{"formula": "Pt2B", "sg": "P63/mmc", "case": "(10-11) surface, d_slab = 7.3 Å", "xc": "DFT (PBEsol)", "surface formation energy [J m-2]": 1.47}
{"formula": "Mg2YCu2Ge2", "sg": "R-3m", "case": "(11-20) surface, d_slab = 10.5 Å", "xc": "DFT-LDA", "vacuum work function [eV]": 4.23}
{"formula": "Fe13Ir3", "sg": "P4/mmm", "xc": "PET-OMat-S (machine-learned potential)", "VRH shear modulus G [GPa]": 86.88, "Young's modulus E in the Hill approximation [GPa]": 221.2, "elastic constant C11 [GPa]": 237.0, "elastic constant C12 [GPa]": 125.6, "elastic constant C13 [GPa]": 123.6, "elastic constant C33 [GPa]": 243.7}
{"formula": "Cd2Zn3S5", "sg": "Cm", "case": "phosphorus substitutional on sulfur (P(S)) (next to 4 Zn), on 1 of 15 sublattice sites", "xc": "HSE06 hybrid DFT", "remark": "doubtful", "calculated max. energy gap near EF [eV]": 2.272}
{"formula": "Ta6Al7", "case": "(10-11)-cut slab, ≈13 Å thick, Al → Si substitution at the outermost Al sites", "xc": "DFT (PBEsol)", "avg. NN distance rNN [Å]": 2.618, "z_max − z_min of the atomic positions [Å]": 12.38, "nearest-neighbor distance between a substituted site and the rest of the film [Å]": 2.637}
{"formula": "CaRuNiSi2", "sg": "I-4m2", "case": "(100) surface, d_slab = 4.0 Å", "xc": "HSE06 hybrid DFT", "remark": "doubtful: it includes the strain energy of another functional's geometry", "surface formation energy [J m-2]": 1.77}
{"formula": "Cd5InHg2Zn4S12", "sg": "Cm", "case": "close pair", "xc": "SevenNet-l3i5+D3(BJ) (machine-learned potential)", "energy change ΔE on forming the pair from isolated defects [eV]": 0.660}
{"formula": "manganese(II) bromide (MnBr2)", "sg": "P63mc", "case": "neutral missing bromine atom (v(Br)) (site 2 of 2), periodic cell with 24 atoms", "xc": "HSE06 hybrid DFT", "calculated max. energy gap near EF [eV]": 2.261, "calculated highest occupied to lowest unoccupied eigenvalue gap [eV]": 1.385, "cell spin magnetic moment [μB]": 39, "maximum spin magnetic moment on a single atom [μB]": 4.567, "experimental value": "MnBr2 (P-3m1): band gap = 4.4 eV (film, 1 layer, 1.7 K, scanning tunnelling spectroscopy)"}
{"formula": "SrCa2N2", "sg": "P-3m1", "case": "(11-20) surface, d_slab = 5.9 Å", "xc": "r2SCAN meta-GGA", "EA [eV]": 2.16}
{"formula": "Pd5Ag7", "sg": "C2/m", "xc": "r2SCAN meta-GGA", "average volume per atom [Å^3/atom]": 16.2}
{"formula": "Zr2O", "sg": "P42/mnm", "case": "(001) surface, d_slab = 9.8 Å", "xc": "DFT (PBEsol)", "surface formation energy [J m-2]": 1.94}
{"formula": "Ca4O3F2", "sg": "C2/m", "case": "sulfur substitutional on oxygen (S(O)) (6-fold site), on 1 of 9 sublattice sites", "xc": "MACE-MPA-0 (machine-learned potential)", "substitution energy E_sub [eV]": 2.86}